Calculated properties

With PET-OMAD-S (machine-learned potential), we obtain for ordered PbCd$_{1.5}$Zn$_{0.5}$Se$_{3}$ (P4/mmm, No. 123) (at p = 2 GPa) a volume of 23.1 Å³ per atom.

With CHGNet 0.3.0+D3(BJ) (machine-learned potential), we obtain for tetragonal bismuthyl iodide (P4/nmm, No. 129) a volume of 24.6 Å³ per atom. In the lab, it shows a volume of 24.34 Å³/atom (295 K, diffraction).